Simulation summary

| formula | symmetry | system | method | volume per atom [Å³/atom] | measured |
|---|---|---|---|---|---|
| C3 Hf1 Nb1 W1 | P3m1 | - | PBEsol | 11.1 | - |
| Ag1 In1 Na2 P2 | P-4m2 | - | PET-OMAD-S (machine-learned potential) | 21.0 | - |
| Ca1 Ga2 S4 | Cccm | -1.5% [100] uniaxial strain | PBEsol | 21.2 | unstrained Ca1 Ga2 S4 (P21/c): volume = 22.55 Å³/atom (270 K, diffraction) |
| β-PbO2 | - | - | LDA | 13.7 | volume = 13.88 Å³/atom (diffraction) |
| C1 Ge3 Si3 Sn1 | Cm | -0.75% [010] uniaxial strain | PET-MAD-S 1.6 (machine-learned potential) | 19.4 | - |
| zinc-blende AlP | - | - | GFN1-xTB (tight binding) | 21.5 | - |
| Al1 Li2 Zn1 | Fm-3m | - | PBE | 15.1 | - |
| C7 Ge1 Si7 Sn1 | P3m1 | +0.5% [0001] uniaxial strain | GFN1-xTB (tight binding) | 12.6 | - |
| Co3 Ni1 Si8 | C2/m | +1.5% (100) biaxial strain | PET-OMat-S (machine-learned potential) | 13.1 | - |
| Bi4Te3SSe2 | Pm | -2% uniaxial strain along [001] | PET-MAD-S 1.6+D3(BJ) (machine-learned potential) | 31.0 | - |
| ordered Al2Mg0.5Zn0.5O4 | F-43m | - | SevenNet-l3i5 (machine-learned potential) | 9.8 | - |
| Ag | I4/mmm | - | MACE-MPA-0 (machine-learned potential) | 18.3 | Ag (Fm-3m): volume = 17.05 Å³/atom (293 K, diffraction) |
| body-centered cubic Ti | - | - | PBE | 17.3 | volume = 17.68 Å³/atom (298 K, diffraction) |
| ZrSe2 | Fm-3m | - | LDA | 22.7 | - |
| BiTaBr8 | P2/m | - | r2SCAN+D3(BJ)-ATM | 32.5 | - |
| Lu3 Te4 Zr1 | Pm-3m | - | PBEsol | 25.8 | - |
| HfSiO4 | F-43m | -2.25% biaxial strain in the (001) plane | PBE | 23.1 | unstrained HfSiO4 (I41/amd): volume = 10.73 Å³/atom (diffraction) |
| Hf1 O6 Pb2 Sn1 | P4mm | - | PET-OMAD-S (machine-learned potential) | 13.9 | - |
| ordered Hf0.25Zr0.75O2 | Pmm2 | -3% (001) biaxial strain | MACE-MPA-0+D3(BJ) (machine-learned potential) | 10.9 | - |
| Sc3Al2N5 | I4/mmm | - | CHGNet 0.3.0 (machine-learned potential) | 10.4 | - |
| violarite (FeNi2S4) | Fd-3m | -1.5% (110) biaxial strain | PET-MAD-S 1.6 (machine-learned potential) | 14.2 | unstrained FeNi2S4 (Fd-3m): volume = 15.14 Å³/atom (diffraction) |
| CaCu5-type YNi5 | - | - | PET-OMat-S (machine-learned potential) | 13.5 | volume = 13.58 Å³/atom (diffraction) |
| Cs1 I6 Pt1 Rb1 | F-43m | - | PBEsol | 39.2 | - |
| Al1 Bi1 K1 O6 Ta1 | P4mm | - | MACE-MPA-0 (machine-learned potential) | 12.3 | - |
| MnGa2PbO6 | P-6m2 | - | SevenNet-0 (machine-learned potential) | 12.6 | - |
| L10 CoNi | - | - | r2SCAN | 10.6 | - |
| A15 Mo3Ga | - | +2.25% (001) biaxial strain | MACE-MPA-0 (machine-learned potential) | 15.8 | unstrained Mo3Ga (Pm-3n): volume = 15.11 Å³/atom (300 K, diffraction) |
| Hf2 Nb1 O8 V1 | Pmm2 | - | PBEsol | 10.3 | - |
| Nb1 Si4 Ti1 | F222 | - | SevenNet-l3i5 (machine-learned potential) | 14.5 | - |
| ordered AlTe0.5S0.5 | R-3m | - | r2SCAN | 20.9 | - |
| Nb1 O8 Ti3 | Pmm2 | +4.5% (100) biaxial strain | PBEsol | 18.3 | - |
| InGa3Se3S | P3m1 | - | MACE-MPA-0+D3(BJ) (machine-learned potential) | 25.4 | - |